First-principles data

| crystal | space group | case | method | remark | result | experiment |
|---|---|---|---|---|---|---|
| Zr₂Ni | I4/mcm, #140 | +2.4% uniaxial strain along [100] | DFT (r2SCAN) | - | volume 18.4 A^3/atom | unstrained Zr2Ni (I4/mcm): volume 18.47 Å³/atom (diffraction) |
| LAO | P6̄m2, #187 | - | PET-OMat-S (machine-learned potential) | - | volume 16.7 A^3/atom | LaAlO3 (Pm-3m): volume 11.08 Å³/atom (diffraction) |
| Nb6SnSb | Pm-3 | - | PET-OMAD-S (machine-learned potential) | - | volume 18.1 A^3/atom | - |
| Pt₃Ni₂ | P3̄m1, #164 | - | vdW-DF2 | - | ΔHf 0.10 eV/atom | - |
| D022 vanadium trialuminide | - | -2.4% uniaxial strain along [110] | DFT (PBEsol) | doubtful | average DOS within approximately ±0.2 eV of the Fermi level 0.197 states/eV per atom | - |
| HfPtSi | F-43m | - | DFT (PBEsol) | - | cell length a 6.049 Å; mass density 12.05 g/cm^3; mean nearest-neighbour distance 2.619 Å | - |
| Na3LiF4 | Pm-3m | - | PBE+D4 | doubtful: it includes the strain energy of another functional's geometry | ΔE_mix vs. Fm3̄m LiF and Fm3̄m NaF 52.84 meV/atom | - |
| α-titanium | - | - | DFT (PBE) | - | average DOS within approximately ±0.2 eV of the Fermi level 1.037 states/eV per atom; average Fermi velocity 2.656 10⁵ m/s; directionally averaged bare plasma frequency 3.962 eV; intraband plasma frequency ωp (E ∥ ab) 3.933 eV; c-axis unscreened plasma energy 4.019 eV; ⟨ρλ⟩ (orientational average) 11.39 10⁻¹⁶ Ω m² | plasma energy 2.52 eV (Drude fit by eye to infrared optical constants) |
| LaAuGe | P63mc | -1.5% biaxial strain in the (0001) plane | r2SCAN+SOC | - | energy difference ΔE with respect to the unstrained lattice 5.166 meV/atom; mean in-plane normal stress in the tension-positive convention -2.485 GPa | - |
| GaAl2P2As | I-4m2 | - | DFT-LDA | - | elastic stiffness constant C13 62.53 GPa; elastic stiffness constant C33 128.8 GPa; elastic stiffness constant C44 60.82 GPa; Poisson's ratio from the Hill-averaged bulk and shear moduli 0.263; empirically predicted hardness HV 7.205 GPa; polycrystalline longitudinal sound velocity 6.501 km s⁻¹ | - |
| gallium(III) arsenide | - | - | HSE03 | - | theoretical bandgap energy 1.24 eV | band gap 1.43 eV (sphalerite, at Γ) |
| ScGaAlN₃ | P3m1, #156 | - | PET-MAD-S 1.6 (machine-learned potential) | - | ΔHf -1.26 eV/atom | - |
| alpha-GeTe | R3m | - | DFT (PBEsol) | - | elastic stiffness constant C13 25.82 GPa; elastic stiffness constant C33 56.64 GPa; elastic stiffness constant C44 40.90 GPa; Poisson's ratio from the Hill-averaged bulk and shear moduli 0.198; polycrystalline longitudinal sound velocity 3.733 km s⁻¹; vt (polycrystal) 2.290 km s⁻¹ | Poisson's ratio 0.25 (rhombohedral, ceramic, 300 K, derived from ultrasonic sound velocities), longitudinal speed of sound 3.3 km/s (polycrystal, resonant ultrasound spectroscopy), transverse speed of sound 1.74 km/s (polycrystal, 300 K, resonant ultrasound) |
| ordered Li₂Se₀.₅S₀.₅ | P4/mmm, #123 | - | DFT (PBEsol) | - | Voigt–Reuss–Hill shear modulus 29.96 GPa; aggregate Young's modulus Y (VRH) 71.41 GPa; highest zone-center phonon frequency of the computed cell 491.7 1/cm; ΔE_mix vs. Fm3̄m Li₂S and Fm3̄m Li₂Se 6.453 meV/atom; Poisson's ratio from the Hill-averaged bulk and shear moduli 0.192; polycrystalline longitudinal sound velocity 5.769 km s⁻¹ | - |
| ordered Cs₀.₇₅Na₀.₂₅Cl | Pm3̄m, #221 | - | DFT (PBEsol) | - | Debye temperature (elastic) 151.8 K | - |
| Rb | Im-3m | +1.6% biaxial strain in the (111) plane | vdW-DF-cx | - | basal-plane ρλ 22.16 10⁻¹⁶ Ω m²; c-axis resistivity scaling figure of merit (ρ0λ) 22.24 10⁻¹⁶ Ω m²; energy difference ΔE with respect to the unstrained lattice 1.065 meV/atom; mean in-plane normal stress in the tension-positive convention 0.180 GPa | - |